{"compound": "Ca2Ge2NiPt", "space_group": "P-4m2", "method": "MS-B86bl", "average DOS within approximately ±0.2 eV of the Fermi level [states/eV per atom]": 0.693}
{"compound": "RuPt2Al4", "space_group": "R-3m", "system": "-2% uniaxial strain along [0001]", "method": "r2SCAN", "average DOS within approximately ±0.2 eV of the Fermi level [states/eV per atom]": 0.262, "E(ε) − E(0) [meV/atom]": 4.891, "uniaxial stress (tension positive) [GPa]": -5.302}
{"compound": "BaSrGa", "space_group": "F-43m", "method": "rSCAN", "average DOS within approximately ±0.2 eV of the Fermi level [states/eV per atom]": 1.186, "mean Fermi speed [10⁵ m/s]": 2.537}
{"compound": "CdGaSn2", "space_group": "P4/mmm", "system": "in the unit cell of InGaSn2", "method": "HSE06", "remark": "doubtful", "average DOS within approximately ±0.2 eV of the Fermi level [states/eV per atom]": 0.427, "mean Fermi speed [10⁵ m/s]": 10.66}
{"compound": "Ir2MoTiY", "space_group": "I-4m2", "method": "PBEsol+SOC", "average DOS within approximately ±0.2 eV of the Fermi level [states/eV per atom]": 0.715}
{"compound": "As3Ca", "space_group": "C2/m", "method": "MS0", "average DOS within approximately ±0.2 eV of the Fermi level [states/eV per atom]": 0.051}
{"compound": "MoP", "space_group": "Cmcm", "method": "r2SCAN-L", "average DOS within approximately ±0.2 eV of the Fermi level [states/eV per atom]": 0.640, "mean Fermi speed [10⁵ m/s]": 4.813}
{"compound": "CuHfSn", "space_group": "P6_3mc", "method": "mBEEF", "average DOS within approximately ±0.2 eV of the Fermi level [states/eV per atom]": 0.355}
{"compound": "SbScSe", "space_group": "P4/nmm", "method": "LDA", "average DOS within approximately ±0.2 eV of the Fermi level [states/eV per atom]": 0.382, "G_VRH [GPa]": 43.57, "E_Hill [GPa]": 107.5, "second-order elastic constant C11 [GPa]": 148.4, "second-order elastic constant C12 [GPa]": 53.95, "second-order elastic constant C13 [GPa]": 20.96}
{"compound": "AlCu5", "space_group": "P-62m", "method": "LDA+SOC", "average DOS within approximately ±0.2 eV of the Fermi level [states/eV per atom]": 0.289}
{"compound": "CuGeZn", "space_group": "F-43m", "system": "in the unit cell of AuZnGe", "method": "LDA", "average DOS within approximately ±0.2 eV of the Fermi level [states/eV per atom]": 0.366, "mean Fermi speed [10⁵ m/s]": 10.13}
{"compound": "AsNiSc2", "space_group": "Amm2", "system": "ε_biax = -3% in the (001) plane, all other strains zero", "method": "r2SCAN", "average DOS within approximately ±0.2 eV of the Fermi level [states/eV per atom]": 0.511, "mean Fermi speed [10⁵ m/s]": 3.168, "E(ε) − E(0) [meV/atom]": 27.79, "average in-plane normal stress (+ tensile, − compressive) [GPa]": -9.046}
{"compound": "Al2Co3Ge", "space_group": "P4/mmm", "method": "SCAN", "average DOS within approximately ±0.2 eV of the Fermi level [states/eV per atom]": 0.343, "near-E_F spin polarization [%]": 47.41, "highest spin magnetic moment among all atomic sites [μ_B]": 0.712}
{"compound": "α-Ti", "system": "(10-10) in-plane biaxial strain of -1.2%", "method": "AM05", "average DOS within approximately ±0.2 eV of the Fermi level [states/eV per atom]": 1.147, "mean Fermi speed [10⁵ m/s]": 2.669, "E(ε) − E(0) [meV/atom]": 3.737, "average in-plane normal stress (+ tensile, − compressive) [GPa]": -2.279}
{"compound": "full-Heusler Co2ScSn", "method": "HISS", "average DOS within approximately ±0.2 eV of the Fermi level [states/eV per atom]": 0.335, "near-E_F spin polarization [%]": -48.95, "highest spin magnetic moment among all atomic sites [μ_B]": 1.864, "expt.": "ordered moment = 0.55 μB (for Co, magnetization at 5 K)"}
{"compound": "AuCNb2", "space_group": "R-3m", "system": "(10-10) in-plane biaxial strain of +0.5%", "method": "r2SCAN", "average DOS within approximately ±0.2 eV of the Fermi level [states/eV per atom]": 0.496, "mean Fermi speed [10⁵ m/s]": 4.875, "E(ε) − E(0) [meV/atom]": 0.760, "average in-plane normal stress (+ tensile, − compressive) [GPa]": 1.711}
{"compound": "NbO", "space_group": "Pm-3m", "method": "r2SCAN+rVV10", "average DOS within approximately ±0.2 eV of the Fermi level [states/eV per atom]": 0.342}
{"compound": "Al2LaPt3", "space_group": "P6/mmm", "method": "WC", "average DOS within approximately ±0.2 eV of the Fermi level [states/eV per atom]": 0.344}
{"compound": "VGe2", "space_group": "I4/mmm", "method": "TASK", "average DOS within approximately ±0.2 eV of the Fermi level [states/eV per atom]": 0.388, "mean Fermi speed [10⁵ m/s]": 5.468}
{"compound": "Al4GaN4As", "space_group": "Imm2", "method": "r2SCAN-L", "average DOS within approximately ±0.2 eV of the Fermi level [states/eV per atom]": 0.106}
{"compound": "AuBiOSe", "space_group": "Cmme", "method": "LDA", "average DOS within approximately ±0.2 eV of the Fermi level [states/eV per atom]": 0.034, "G_VRH [GPa]": 30.24, "E_Hill [GPa]": 82.19, "Poisson's ratio (Voigt–Reuss–Hill average)": 0.359, "longitudinal sound velocity v_l (polycrystalline) [km/s]": 3.532, "polycrystalline shear wave velocity [km/s]": 1.658}
{"compound": "AlLaCu", "space_group": "P4/nmm", "method": "HSE06", "average DOS within approximately ±0.2 eV of the Fermi level [states/eV per atom]": 0.505, "G_VRH [GPa]": 22.29, "E_Hill [GPa]": 55.83, "second-order elastic constant C11 [GPa]": 108.0, "second-order elastic constant C12 [GPa]": 14.24, "second-order elastic constant C13 [GPa]": 26.23}
{"compound": "As4Mo2TaW", "space_group": "Amm2", "method": "optPBE-vdW", "average DOS within approximately ±0.2 eV of the Fermi level [states/eV per atom]": 0.415}
{"compound": "Zr2MoS6", "space_group": "C2/m", "method": "rVV10", "average DOS within approximately ±0.2 eV of the Fermi level [states/eV per atom]": 0.448, "near-E_F spin polarization [%]": 56.69, "highest spin magnetic moment among all atomic sites [μ_B]": 1.032}